DFT results

gamma-glycine (C2H5NO2) [P31], at 4 GPa
functional: HSE06+D3
calculated band gap: 6.8 eV
expt.: C2H5NO2 (P31) at ambient pressure: optical gap 4.86 eV (UV-vis transmission)